formula & symmetry & system & experimental value & method & remark & result \\
\hline
Sn₂AuNi & #164 & - & - & r2SCAN & - & density of states within about 0.2 eV of the Fermi level 0.425 states/eV per atom; mean Fermi velocity 7.734 10⁵ m/s \\
ordered TiS₀.₅Se₁.₅ & #6 & +1.5% uniaxial strain along [100] & - & rVV10 & - & volume 22.1 Å³/atom \\
ordered Zn₀.₅Hg₀.₅SiO₃ & #146 & - & - & WC & - & computed band gap 1.86 eV \\
Ag₂SrS₂ & #164 & - & - & HSE06 & - & computed smallest direct gap 1.871 eV \\
W₂HfN & #65 & - & - & PET-OMat-S (machine-learned potential) & - & volume 14.7 Å³/atom \\
Al₃Mo₂ & #12 & - & - & PBEsol & - & density of states within about 0.2 eV of the Fermi level 0.654 states/eV per atom; shear modulus (Hill average) 70.76 GPa; Young's modulus (Hill average) 186.0 GPa; Drude plasma energy (mean over directions) 3.593 eV; resistivity times mean free path, ρλ (mean over directions) 13.81 10⁻¹⁶ Ω m²; Poisson's ratio (Hill average) 0.314 \\
GaBP₂ & #160 & - & - & GW (G0W0@r²SCAN) & - & computed smallest direct gap 2.140 eV \\
AuLiH₂ & #166 & -2% uniaxial strain along [11-20] & - & PBEsol & without LO-TO splitting & highest zone-center phonon frequency 2001 cm-1 \\
In5P2Sb3 & R3m & - & - & PBEsol & without LO-TO splitting & highest zone-center phonon frequency 300 cm-1 \\
SnLi₂K₂Te₄ & #21 & - & - & r2SCAN & - & density 3.779 g/cm³; mean distance to the nearest neighbour 2.980 Å; lattice constant a 6.547 Å; lattice constant b 14.76 Å; lattice constant c 6.559 Å; mean distance from the Sn site to its 4 nearest neighbours 2.754 Å \\
Ga₃LiAs₂Te₂ & #115 & - & - & r2SCAN & doubtful & hole mass (harmonic mean over directions) 0.279 m_e \\
2H-silicon carbide & - & -1.5% uniaxial strain along [0001] & unstrained SiC (P63mc): volume 10.34 Å³/atom (diffraction) & vdW-DF2 & - & volume 11.0 Å³/atom \\
HfCs₂Br₄I₂ & #139 & - & - & LDA & doubtful & mean electron effective mass 1.30 m_e \\
ordered Cs₀.₅Na₀.₅ZnSb & #164 & - & - & r2SCAN & - & hole mass (harmonic mean over directions) 0.138 m_e \\
ordered BeZn₀.₅Cd₁.₅Te₃ & #1 & - & - & HISS & - & volume 29.0 Å³/atom \\
AlGa₄BN₆ & #146 & at 8 GPa & - & mBEEF & doubtful: the pseudopotential, basis or grid may have caused an error & volume 9.8 Å³/atom \\
PdIrNb₂ & #123 & - & - & HSE06 & - & computed band gap 0.00 eV \\
SnRhMnTi & #216 & - & - & optB88-vdW & without LO-TO splitting & highest zone-center phonon frequency 231 cm-1 \\
Cu₄V₃ & #191 & - & - & PBEsol & - & density of states within about 0.2 eV of the Fermi level 0.676 states/eV per atom; shear modulus (Hill average) 38.43 GPa; Young's modulus (Hill average) 106.9 GPa; elastic constant C11 249.7 GPa; elastic constant C12 137.6 GPa; elastic constant C13 96.80 GPa \\
delta-Al₃Pd₂ & - & +2% biaxial strain in the (11-20) plane, other dimensions held & - & EAM (force field) & - & lowest optical phonon at the zone centre (negative if imaginary) 70.03 cm⁻¹ \\
Ti₂VSiC₄ & #156 & -0.5% uniaxial strain along [11-20] & - & PBEsol & without LO-TO splitting & highest zone-center phonon frequency 777 cm-1 \\
Tl₂MgO₂ & #166 & - & - & r²SCAN+D3(BJ) & - & lowest optical phonon at the zone centre (negative if imaginary) 35.84 cm⁻¹; mean lattice thermal conductivity at 300 K 3.499 W/(m K); lattice thermal conductivity across the c axis at 300 K 4.578 W/(m K); lattice thermal conductivity along the c axis at 300 K 1.343 W/(m K); mean lattice thermal conductivity at 300 K with a single isotope of each element 3.508 W/(m K) \\
SnCdAgNaS₄ & #82 & - & - & PBEsol & doubtful & static dielectric constant 9.2 \\
WNbSSe₃ & #156 & -1.6% biaxial strain in the (0001) plane & - & r²SCAN+D3(BJ) & - & computed band gap 0.00 eV \\
Zn₂MgS₂Se & #119 & - & - & TASK & - & hole mass (harmonic mean over directions) 0.564 m_e \\
InGaAsBi & #156 & - & - & WC & - & formation energy -0.07 eV/atom \\
MgCdSSe & R3m & -0.75% biaxial strain in the (0001) plane & - & r2SCAN & - & energy relative to the unstrained cell 0.981 meV/atom; mean in-plane stress, positive in tension -0.729 GPa \\
tetradymite Bi₂Te₂S & - & +3.38% shear strain between [1-100] and [0001] & unstrained Bi2Te2S (R-3m): band gap 0.22 eV (polycrystal, from the Seebeck coefficient against temperature) & evGW0@r²SCAN & - & computed band gap 0.73 eV \\
ZrGeO4 & I41/a & - & - & PBEsol & - & computed band gap 3.92 eV \\
Na2HgSiS4 & I-42m & - & - & HISS & without LO-TO splitting & highest zone-center phonon frequency 553 cm-1 \\
ordered Cd₀.₆Zn₀.₄Se₀.₄Te₀.₆ & #160 & - & - & HSE06 & doubtful: it includes the strain energy of another functional's geometry & formation energy -0.66 eV/atom \\
ZrKPO₅ & #15 & - & - & PBEsol & without LO-TO splitting & highest zone-center phonon frequency 1042 cm-1 \\